Computed values

With r2SCAN, we obtain for Al2SiTe (I-42d) a calculated electronic band gap of 1.3 eV.
With PET-MAD-S 1.6 (machine-learned potential), we obtain for Bi2Sc2La2P (I4/mmm) a formation energy per atom of -1.2 eV per atom.
With MACE-MPA-0 (machine-learned potential), we obtain for Pb substituting for Si in Ir3Si (I4/mcm) (site fraction 1/8) a substitution energy of 3.7 eV.
With HSE06, we obtain for Cd substituting for Ga in GaY3O (Cmcm) (site fraction 1/6) a density of states within about 0.4 eV of the Fermi energy of 0.502 states/eV per atom.
Calculations on a (100)-oriented surface of Au4Ti (I4/m) (6.5 Å thick film) with r2SCAN yield a surface formation energy of 1.6 J/m^2.
Calculations on the neutral O vacancy in Cu6ScO8 (Fm-3m) (30 atoms/cell) with LDA yield a density of states within about 0.4 eV of the Fermi energy of 0.447 states/eV per atom.
Calculations on neutral antisite Zn on the Cd sublattice (site 1 of 5) in ZnCd5Mg2S8 (Cm) (32-atom supercell, referenced to the pure elements) with r2SCAN+D4 yield a ΔE_f of -0.2 eV.
With r2SCAN, we obtain for Si substituting for Ge (site 2 of 2) in Al2NaKGe2 (P4mm) (Si doping level: 12.5%) a calculated energy gap between occupied and unoccupied states of 0.000 eV.
With r2SCAN+D3(BJ), we obtain for a (100)-oriented surface of MgRb2ClBr3 (Immm) (12.5 Å thick film) an electron affinity (EA) of 1.6 eV.
With HSE06, we obtain for chalcostibite CuSbS2 (Pnma) a calculated maximum gap around the Fermi energy of 1.693 eV and a calculated energy gap between occupied and unoccupied states of 1.693 eV. In the lab, CuSbS2 (Pnma) shows an optical gap of 1.4 eV (taken as an indirect edge, at an unstated temperature, by diffuse reflectance, on a powder).
Calculations on Ta4Hf2SiGe3 (Amm2) with r2SCAN yield an average distance between Ge and its 9 nearest neighbours of 2.695 Å.
Calculations on As substituting for S (site 2 of 2) in In2ZnS2Se2 (P1) (site fraction 1/10) with TM (remark: doubtful: it includes the strain energy of another functional's geometry) yield a substitution energy of 2.0 eV.
With LDA, we obtain for the (100) surface of Cu2FeSnS4 (I-42m) (10.8 Å film) (remark: not the ground state) a surface formation energy of 1.0 J/m^2.
With HSE06, we obtain for MnNi3Zn2 (P-3m1) a density of states within about 0.4 eV of the Fermi energy of 0.203 states/eV per atom, a spin polarization near E_F of 15.05 % and a largest local spin magnetic moment μ_spin of 3.968 μ_B.
Calculations on CuNiScMg (F-43m) with LDA yield a density of states within about 0.2 eV of the Fermi energy of 0.706 states/eV per atom and a mean magnitude of the group velocity on the Fermi surface of 5.170 10⁵ m/s.
Calculations on the (11-20) surface of PtNi2Si3 (R3m) (7.4 Å film) with HSE12 (remark: doubtful: the cells may differ in a second way, such as a distortion that only some of them made, so their differences needn't come from the stated change) yield a WF of 4.9 eV.
Calculations on a (010)-oriented surface of Pb4S3Se (P21/m) (4.2 Å thick film) with HISS+SOC yield an electron affinity (EA) of 3.3 eV.
Calculations on Ru substituting for Sn in Ruddlesden-Popper Ba2SnO4 (I4/mmm) (1 in 5) with PBEsol yield a total spin moment m_s of the cell of 2 μ_B and a largest local spin magnetic moment μ_spin of 1.139 μ_B.
With PET-OMAD-S (machine-learned potential), we obtain for GaAl2PAs2 (Immm) a shear modulus (VRH average) of 39.43 GPa, a Young's modulus (Voigt–Reuss–Hill average) of 103.7 GPa, a Poisson's ratio (Hill) of 0.315, a v_L (polycrystal) of 5.509 km/s, a S-wave velocity of the polycrystalline material of 2.864 km/s and a Debye temperature Θ_D from the average sound velocity of 367.3 K.
Calculations on PdCu (R-3m) with MEAM (force field) yield a cell volume per atom of 13 Å3/atom. Experimentally, PdCu (Pm-3m) has a volume of 13.34 Å³/atom (diffraction).
Calculations on a (010)-oriented surface of HgAg2GeSe3Te (Cm) (8.4 Å thick film) with MS0 (remark: doubtful: it includes the strain energy of another functional's geometry) yield a surface formation energy of 0.2 J/m^2.
Calculations on a (10-10)-oriented surface of Bi2La3Se (P-3m1) (7.8 Å thick film) with HSE06 yield a calculated electronic band gap of 0.0 eV.
Calculations on As substituting for S (4-fold site) in BiSbOS2 (Cmme) (1 in 12) with HSE06+D3(BJ) (remark: doubtful: it includes the strain energy of another functional's geometry) yield a substitution energy of 1.4 eV.
With rev-vdW-DF2, we obtain for In2TeSe (P-3m1) a formation energy per atom of -0.4 eV per atom.
Calculations on a (10-10)-oriented surface of Ti3Zr3GeSi2 (P-62m) (12.2 Å thick film) with HSE06 yield a calculated electronic band gap of 0.0 eV.
With PBEsol+D3, we obtain for neutral antisite In on the As sublattice (site 2 of 4) in Ga3InAs4 (P3m1) (32-atom supercell, referenced to the pure elements) (remark: doubtful: it includes the strain energy of another functional's geometry) a ΔE_f of 1.6 eV.
With rev-vdW-DF2, we obtain for a 2D slab of Ti2HfTe6 (P-31m) (4L) a calculated electronic band gap of 0.0 eV.
Calculations on Al substituting for In (4-fold site) in barium indate (Ima2) (site fraction 1/8) with HSE06 yield a calculated maximum gap around the Fermi energy of 2.414 eV and a calculated energy gap between occupied and unoccupied states of 2.414 eV. When Ba2In2O5 (Ima2) is measured, the optical gap is 2.94 eV (at an unstated temperature, by diffuse reflectance spectroscopy, on a polycrystal).
Calculations on Nb substituting for Ta in a sheet of tantalum carbosulfide (site fraction 1/14) with LDA yield a WF of 5.6 eV.
Calculations on a (11-20)-oriented surface of SnAlBaH (P3m1) (4.6 Å thick film) with LDA yield a calculated E_g (direct) of 0.727 eV.
With PBEsol, we obtain for a (001)-oriented surface of ZnNaKO2 (C2/c) (4.4 Å thick film) a surface formation energy of 0.4 J/m^2.
With LDA, we obtain for a (010)-oriented surface of Mo3NbTi2 (Amm2) (6.5 Å thick film) a density of states within about 0.2 eV of the Fermi energy of 1.405 states/eV per atom.